{"compound": "MnTiBa2Se6", "space_group": "P-3m1", "method": "SevenNet-0 (machine-learned potential)", "remark": "not the ground state; without LO-TO splitting", "maximum zone-center phonon frequency (no LO-TO splitting) [1/cm]": 253}
{"compound": "Nb2Ta2Hf", "space_group": "R-3m", "method": "r²SCAN", "calculated electronic band gap [eV]": 0.00}
{"compound": "ZnCo3(110) slab", "space_group": "P4/mmm", "system": "8.9 Å thick film", "method": "HSE", "WF [eV]": 4.14}
{"compound": "Sn3AsTe2(001) slab", "space_group": "C2/m", "system": "13.1 Å thick film", "method": "HSE", "remark": "doubtful: it includes the strain energy of another functional's geometry", "specific surface energy [J m-2]": 0.15}
{"compound": "ScSbO4", "space_group": "P21/c", "method": "GGA-PBEsol", "lowest zone-center optical phonon frequency (negative if imaginary) [1/cm]": 112.9}
{"compound": "CuPd2V(110) slab", "space_group": "P4/mmm", "system": "5.8 Å thick film", "method": "r²SCAN", "DOS near E_F (about ±0.2 eV) [states/eV per atom]": 0.922}
{"compound": "NiSi2", "space_group": "Fm-3m", "method": "PBEsol+DMFT", "maximum long-time d-shell magnetic moment in the paramagnetic phase [μB]": 0.000, "largest instantaneous d-shell magnetic moment [μB]": 0.974}
{"compound": "Ba2ZnBi2", "space_group": "Cmc21", "system": "(100) surface, 9.7 Å film", "method": "r²SCAN", "remark": "doubtful: it includes the strain energy of another functional's geometry", "specific surface energy [J m-2]": 0.59}
{"compound": "LaFeAl2O6", "space_group": "R3", "system": "neutral Al vacancy (site 2 of 2), 40-atom cell", "method": "GGA-PBEsol", "remark": "not the ground state", "total spin magnetic moment of the cell [μB]": 17, "maximum local spin moment [μB]": 3.854}
{"compound": "Sc2GeSe4", "space_group": "R3m", "system": "neutral Li interstitial, 28-atom cell, from the pure elements", "method": "r²SCAN+rVV10", "formation energy E_f [eV]": -1.68}
{"compound": "Cu3InO2(110) slab", "space_group": "Cmce", "system": "6.9 Å thick film", "method": "r²SCAN", "calculated E_g (direct) [eV]": 0.629}
{"compound": "Sc6CoTe2", "space_group": "P-62m", "method": "r²SCAN", "unit-cell edge length a [Å]": 7.715, "cell length c [Å]": 3.768, "experiment": "a = 7.718 Å (polycrystal, 295 K, powder X-ray diffraction)"}
{"compound": "Ta5Si3", "space_group": "Fmmm", "system": "Sn substituting for Si (site 1 of 3), 1 in 12", "method": "MS-PBEl", "DOS near E_F (about ±0.4 eV) [states/eV per atom]": 0.360}
{"compound": "BaFe2Se4", "space_group": "I4/m", "method": "TASK", "remark": "not the ground state; doubtful", "DOS near E_F (about ±0.2 eV) [states/eV per atom]": 0.832}
{"compound": "ZrYN2(10-10) slab", "space_group": "R-3m", "system": "9.5 Å thick film", "method": "PET-OMAD-S (machine-learned potential)", "specific surface energy [J m-2]": 2.66}
{"compound": "beryllium selenide (BeSe)", "system": "arsenic incorporated on the selenium sublattice (As_Se) in a sheet, 12.5% As-doped", "method": "TASK", "remark": "doubtful", "WF [eV]": 5.75}
{"compound": "PbB2Se4", "space_group": "I422", "system": "(100) surface, 11.1 Å film", "method": "r²SCAN+rVV10", "ionization potential [eV]": 5.71}
{"compound": "Hf2InN", "space_group": "R3m", "system": "neutral Hf vacancy (site 2 of 2), 28-atom cell, from the pure elements", "method": "HSE", "remark": "doubtful: it includes the strain energy of another functional's geometry", "formation energy E_f [eV]": 2.57}
{"compound": "Ga3Pd", "system": "(100) slab, around 8 angstroms thick, outermost gallium swapped out for cadmium", "method": "GGA-PBEsol", "calculated electronic band gap [eV]": 0.00}
{"compound": "Rh2Pd3", "space_group": "R-3m", "system": "(10-11) surface, 9.4 Å film", "method": "mBEEF", "remark": "doubtful: it includes the strain energy of another functional's geometry", "specific surface energy [J m-2]": 1.79}
{"compound": "GaAlCaBa2P4", "space_group": "Cm", "method": "GGA-PBEsol", "remark": "doubtful: the gap is so narrow that the bands may be inverted", "orientationally averaged effective hole mass (harmonic average) [mₑ]": 0.710}
{"compound": "Ti2GaC MAX phase", "space_group": "P63/mmc", "system": "Pt substituting for Ti, 1 in 16", "method": "OFR2", "remark": "doubtful: it includes the strain energy of another functional's geometry", "ΔE_sub [eV]": 2.22}
{"compound": "BaLaNO", "space_group": "R3m", "system": "(11-20) surface, 9.4 Å film", "method": "HSE", "ionization potential [eV]": 2.59}
{"compound": "NbHf2CN2(100) slab", "space_group": "I4mm", "system": "9.5 Å thick film", "method": "GGA-PBEsol", "DOS near E_F (about ±0.2 eV) [states/eV per atom]": 0.401}
{"compound": "Ir8Ni3", "space_group": "C2/m", "method": "MACE-MPA-0 (machine-learned potential)", "lowest zone-center optical phonon frequency (negative if imaginary) [1/cm]": 76.19}
{"compound": "NbTiSe", "space_group": "P4/nmm", "system": "tellurium incorporated on the selenium sublattice (Te_Se), substituted fraction x = 1/8", "method": "r²SCAN+D3(BJ)-ATM", "DOS near E_F (about ±0.4 eV) [states/eV per atom]": 0.604}
{"compound": "AuV8(100) slab", "space_group": "I4/mmm", "system": "8.9 Å thick film", "method": "r²SCAN", "remark": "doubtful", "net magnetization [Bohr magnetons per atom]": 0.53}
{"compound": "MoTa2Ti6", "space_group": "P-3", "system": "neutral titanium-on-tantalum antisite (Ti_Ta), 27-atom simulation cell", "method": "HSE", "DOS near E_F (about ±0.4 eV) [states/eV per atom]": 0.627}
{"compound": "Ga2PBi(110) slab", "space_group": "I-42d", "system": "10.4 Å thick film", "method": "HSE", "electron affinity χ [eV]": 3.83}
{"compound": "BaZnSn", "space_group": "P63/mmc", "system": "(11-20) surface, 7.0 Å film", "method": "r²SCAN", "WF [eV]": 3.39}
{"compound": "Ga3RhCa", "space_group": "I4mm", "system": "aluminum incorporated on the gallium sublattice (Al_Ga) (8-fold site), substituted fraction x = 1/15", "method": "GGA-PBEsol", "DOS near E_F (about ±0.4 eV) [states/eV per atom]": 0.474}
{"compound": "GaZnAu4Sc2(10-10) slab", "space_group": "R-3m", "system": "5.3 Å thick film", "method": "GGA-PBEsol", "WF [eV]": 4.43}